DFT results

Formula; Space group; System; Theory; Remark; Highest-frequency Γ mode without LO–TO splitting [cm-1]; experiment
Ca4HIP2; R-3m; -; DFT-PBEsol; without LO-TO splitting; 675; -
CdHg5S2Te4; P3m1; -; N12; without LO-TO splitting; 256; -
alpha-GeTe; -; +0.5% biaxial strain parallel to (0001); DFT-PBEsol; without LO-TO splitting; 118; unstrained GeTe (R3m): highest zone-centre phonon 123 cm⁻¹ (Raman)
chalcopyrite AgInSe2; -; uniaxially strained by -4.5% along [110]; PET-OMAD-S (machine-learned potential); without LO-TO splitting; 206; unstrained AgInSe2 (I-42d): highest zone-centre phonon 219 cm⁻¹ (single crystal, polarised far-infrared reflectivity at room temperature)
B20 GeRu; P213; uniaxially strained by +1% along [111]; PET-OMat-S (machine-learned potential); without LO-TO splitting; 287; -
AgCo2MnN; P4/mmm; -; PET-OMat-S (machine-learned potential); without LO-TO splitting; 514; -
CsF2O2; C2/m; cell parameters taken from RbO2F2; AM05; "doubtful: it relaxed to a cell whose proportions differ from the given one's by over 8%; without LO-TO splitting"; 1575; -
Ga2Al2As3Sb; C2; -; HISS; without LO-TO splitting; 366; -